First-principles data

Formula  Symmetry  System  Functional  Remark  Mean atomic volume [A^3/atom]  measured
AlB2-type B<sub>2</sub>Y  P6/mmm, #191  -  r2SCAN-L  -  12  volume 12.12 Å³/atom (diffraction)
orthorhombic AlLaMgY  Imm2, #44  -  DFT-PBEsol  -  26  -
monoclinic GaIn<sub>3</sub>N<sub>6</sub>Sc<sub>2</sub>  C2/m, #12  -  DFT-PBEsol  -  12  -
trigonal Au<sub>2</sub>KNaTe<sub>2</sub>  P-3m1, #164  -  DFT (r2SCAN)  -  29  -
tetragonal Cs<sub>2</sub>Li<sub>2</sub>SSe  P4mm, #99  -  CAM-B3LYP  -  28  -
rhombohedral ordered In<sub>0.75</sub>Ga<sub>0.25</sub>Sb  R3m, #160  -  PET-OMat-S (machine-learned potential)  -  35  -
Ga2Al2NSb3  Cm  -  DFT-PBEsol  -  23  -
Sc2FeCuCo4C2  I4/mmm  at 2 GPa  AM05  -  11  -
RbHS  Cmc21  at 3 GPa  DFT (LDA)  -  20  -
tetragonal SnTeTl<sub>2</sub>  I-42d, #122  -  revTPSS  -  39  -
tetragonal AuPd<sub>2</sub>Sn  P4/mmm, #123  -  PET-OMat-S (machine-learned potential)  -  17  -
3R-MoSSe  R3m, #160  biaxially strained by +0.75% in the (0001) plane  GFN1-xTB (tight binding)  doubtful: it relaxed to a cell whose proportions differ from the given one's by over 8%  19  -
tetragonal IrNiSn<sub>4</sub>  P4/mmm, #123  -  DFT (LDA)  -  20  -
monoclinic HfReS<sub>8</sub>Sn<sub>2</sub>  C2/m, #12  -  GAM  -  24  -
trigonal Ga<sub>5</sub>InN<sub>6</sub>  P3m1, #156  -  DFT-PBEsol  -  12  -
L12 NbRu<sub>3</sub>  -  biaxially strained by -1.6% in the (111) plane  PET-OMat-S (machine-learned potential)  -  15  -